Computed values

| crystal | space group | case | functional | remark | result | lab value |
|---|---|---|---|---|---|---|
| Cs2MgC2O6 | R-3m | - | DFT-LDA | doubtful: it includes the strain energy of another functional's geometry | formation enthalpy -2.1 eV atom⁻¹ | - |
| Ag5In | No. 189 | - | r2SCAN meta-GGA | - | calculated band gap 0.0 eV | - |
| RuAg4 | No. 166 | - | r2SCAN meta-GGA | - | ρ 10.73 g/cm^3; avg. NN distance rNN 2.819 Å; lattice parameter a 2.819 Å; lattice parameter c 35.92 Å; average of the 12 shortest interatomic distances from the Ag site 2.863 Å | - |
| Na2TlPS4 | I-42m | - | TPSS | doubtful: it includes the strain energy of another functional's geometry | formation enthalpy -0.7 eV atom⁻¹ | - |
| CO2 | Pa-3 | - | vdW-DF2 | - | lowest zone-center optical phonon frequency (negative if imaginary) 71.82 cm^-1 | - |
| ordered In0.8Ga0.2P | No. 160 | - | DFT (PBEsol) | - | mean atomic volume 24 Å³/atom | - |
| CsCoS2 | Immm | -3.6% uniaxial strain along [001] | HSE06 hybrid DFT | - | mean atomic volume 30 Å³/atom | - |
| Cs2Ag2SeTe | P4mm | - | SevenNet-0 (machine-learned potential) | - | mean atomic volume 35 Å³/atom | - |
| RuTeSe | No. 31 | - | PBEsol+DMFT | - | calculated band gap 0.7 eV | - |
| aluminum | No. 189 | - | r2SCAN meta-GGA | - | mean atomic volume 16 Å³/atom | Al (Fm-3m): volume 16.41 Å³/atom (diffraction) |
| zinc-blende cobalt mononitride | - | -3% uniaxial strain along [110] | r2SCAN meta-GGA | - | mean atomic volume 9 Å³/atom | - |
| GeSn5C2 | P3m1 | - | DFT-LDA | - | DOS near EF (about ±0.2 eV) 0.354 states/eV per atom | - |
| 8H-ZnS | P63mc | +1.6% biaxial strain in the (11-20) plane | DFT (PBEsol) | without LO-TO splitting | highest phonon wavenumber at q = 0 (without LO–TO splitting) 330 cm^-1 | unstrained ZnS (F-43m): highest zone-centre phonon 276.9 cm⁻¹ (inelastic neutron scattering at room temperature) |
| PtAuAl2 | Fm-3m | - | TM | - | DOS near EF (about ±0.2 eV) 0.236 states/eV per atom; ⟨vF⟩ 11.53 10⁵ m/s | - |
| Cd2SnSiAs4 | I-42m | - | HSE06 hybrid DFT | - | mean atomic volume 26 Å³/atom | - |
| NbSnPt2Se8 | No. 10 | - | r2SCAN+rVV10 | - | ρ 7.333 g/cm^3; avg. NN distance rNN 2.549 Å; lattice parameter a 6.412 Å; length of lattice vector b 3.714 Å; lattice parameter c 11.73 Å; lattice angle β of the conventional cell 90.39 degrees | - |